hexagonal magnesium zirconium selenide (MgZrSe2) (P63/mmc), (11-20) slab, d_slab = 9.3 Å; DFT (LDA); work function φ 3.91 eV
tetragonal NiAuIn4 intermetallic (P4/mmm); PET-OMat-S (machine-learned potential); softest optical mode frequency at q = 0 (negative if unstable) 68.76 cm⁻¹
CuAl2-type Ta2Ni; DFT-r2SCAN; a-axis length 6.189 Å; unit-cell parameter c 4.842 Å [measured: a = 6.216, c = 4.872 Å (diffraction)]
Cu3Ga3Se2Te4 (C2), Pb substituting for Cu (site 1 of 3), 1 in 6; DFT-r2SCAN; a-axis length 37.27 Å; unit cell dimension b 5.986 Å; unit-cell parameter c 5.874 Å; mean dopant–neighbour distance over the 4 closest atoms 3.019 Å; per-atom volume change ΔV/V0 5.121 %
trigonal Cd2Hg2Se3Te (P3m1), P incorporated on the Se sublattice (P_Se) (next to 1 Cd and 3 Hg), 1/12 substitution; r2SCAN+SOC (remark: doubtful: it includes the strain energy of another functional's geometry); substitution energy E_sub 1.38 eV
cubic barium ruthenium indium oxide (Ba2RuInO6) (Fm-3m), P incorporated on the O sublattice (P_O), 1/18 substitution; DFT-PBEsol (remark: not the ground state); substitution energy E_sub 5.42 eV
monoclinic Ag2AlBS4 (C2); DFT-HSE06; optical absorption threshold at 10 per micron 4.191 eV; reflectivity at 589 nm 19.85 %; n(589 nm) 2.607; 589 nm extinction coefficient 0.000; n(193 nm) 2.708; 193 nm extinction coefficient 1.814
Ga3TeSeS, isolated sheet; DFT-HSE06; computed max. energy gap near EF 2.364 eV; computed HOMO-LUMO gap 2.364 eV
tetragonal ordered Ga0.25Al0.75N (I-42m), O incorporated on the N sublattice (O_N), 1/20 substitution; DFT-r2SCAN; a-axis length 4.401 Å; unit-cell parameter c 8.820 Å; mean dopant–neighbour distance over the 4 closest atoms 1.978 Å; per-atom volume change ΔV/V0 0.177 %
CaSnTeO6 (P312); DFT-PBEsol; K0 101 GPa
orthorhombic molybdenum nickel phosphide (MoNiP) (Pnma), Cr incorporated on the Mo sublattice (Cr_Mo), 1/8 substitution; MACE-MPA-0 (machine-learned potential); substitution energy E_sub 0.18 eV
LaPtGe3 (P2/m), Al substituting for Ge (site 2 of 3), 8.33% Al; LAK; electronic density of states near the Fermi level (within about 0.4 eV) 0.317 states/eV per atom
hexagonal scandium telluride (ScTe) (P63/mmc), Ta incorporated on the Sc sublattice (Ta_Sc), 1/16 substitution; optB88-vdW; electronic density of states near the Fermi level (within about 0.4 eV) 0.752 states/eV per atom
monoclinic AuAg3 intermetallic (C2/m), neutral Au vacancy (V_Au), 36-atom supercell, Ag-rich conditions; r2SCAN+SOC (remark: doubtful: it includes the strain energy of another functional's geometry); defect formation enthalpy ΔHf 0.83 eV
tetragonal RuPtCuAl6 intermetallic (P4mm); DFT-PBEsol; electronic density of states near the Fermi level (within about 0.4 eV) 0.407 states/eV per atom
orthorhombic V5MnRu6 intermetallic (Cmmm), (010) slab, d_slab = 18.9 Å; WC (remark: not the ground state); electronic density of states near the Fermi level (within about 0.2 eV) 1.003 states/eV per atom; DOS spin polarization near EF 8.77 %; highest spin moment of any atom 3.293 Bohr magnetons
tetragonal lithium manganese tin selenide (Li2MnSnSe4) (I-4), Ag incorporated on the Mn sublattice (Ag_Mn), 1/4 substitution; DFT-PBEsol (remark: doubtful: the moment doesn't fit the electron count, so bands are partly filled on this k-mesh); computed max. energy gap near EF 0.765 eV; computed HOMO-LUMO gap 0.000 eV [measured: undoped Li2MnSnSe4 (orthorhombic): band gap = 2.03 eV]
orthorhombic Ag2AsSe3 (Imm2), (010) slab, d_slab = 12.0 Å; DFT-HSE06; electronic density of states near the Fermi level (within about 0.2 eV) 0.161 states/eV per atom
ilmenite-type LiNbO3 (R-3), Co substituting for Li, 25% Co; HISS (remark: doubtful); computed max. energy gap near EF 2.565 eV [measured: undoped LiNbO3 (R3c): optical gap = 3.7 eV (single crystal)]
orthorhombic CaCuIn2 intermetallic (Cmcm), (010) slab, d_slab = 16.0 Å; DFT-HSE06 (remark: doubtful: it includes the strain energy of another functional's geometry); surface energy σ 0.63 J/m2
tetragonal TaCoAl2 intermetallic (P4/mmm), (110) slab, d_slab = 8.0 Å; DFT-PBEsol; surface energy σ 2.35 J/m2
rhombohedral silver thallium iodide (AgTl2I3) (R-3), Te incorporated on the I sublattice (Te_I) (1-fold site), 1/18 substitution; DFT (LDA); total magnetization of the cell 1 Bohr magnetons; highest spin moment of any atom 0.625 Bohr magnetons
rhombohedral CoCu6Al intermetallic (R-3m), (11-20) slab, d_slab = 10.1 Å; DFT-PBEsol; electronic density of states near the Fermi level (within about 0.2 eV) 0.675 states/eV per atom; highest spin moment of any atom 1.590 Bohr magnetons
Zr4RuPd (P4/mmm), neutral Zr vacancy (13-fold site), 24-atom cell, from the pure elements; MS2 (remark: doubtful: it includes the strain energy of another functional's geometry); defect formation enthalpy ΔHf 4.10 eV
tetragonal scandium manganese rhodium boride (Sc2MnRh5B2) (P4/mbm), Cr incorporated on the Mn sublattice (Cr_Mn), 1/4 substitution; DFT-r2SCAN (remark: not the ground state); a-axis length 9.324 Å; unit-cell parameter c 3.049 Å; mean dopant–neighbour distance over the 8 closest atoms 2.613 Å; per-atom volume change ΔV/V0 -0.030 %
orthorhombic lanthanum cerium indium germanide (LaCe3In2Ge4) (Amm2); DFT-r2SCAN (remark: doubtful); mean atomic volume 25.4 Å³ per atom
La5SnGe2 (Fmmm), neutral La vacancy (8-fold site), 32-atom cell, from the pure elements; MACE-MPA-0 (machine-learned potential); defect formation enthalpy ΔHf 1.90 eV
triclinic InPS2Se2 (P1), Ga incorporated on the In sublattice (Ga_In), 1/6 substitution; DFT-HSE06; computed max. energy gap near EF 2.895 eV; computed HOMO-LUMO gap 2.895 eV
monoclinic calcium tantalum oxide (Ca2Ta2O7) (C2/m), (110) slab, d_slab = 5.4 Å; HSE12+SOC; conduction band minimum below the vacuum level 2.29 eV
rhombohedral SrAg2Zn intermetallic (R-3m), (11-20) slab, d_slab = 9.1 Å; DFT-PBEsol; electronic density of states near the Fermi level (within about 0.2 eV) 0.387 states/eV per atom
orthorhombic InGa2N2As (Imm2), neutral As vacancy (V_As), 30-atom supercell, referenced to the pure elements; PET-OMat-S (machine-learned potential); defect formation enthalpy ΔHf -1.07 eV
tetragonal strontium rhodium cobalt arsenide (SrRhCoAs2) (I-4m2), (100) slab, d_slab = 3.9 Å; HSE12; net magnetization 0.40 μB/atom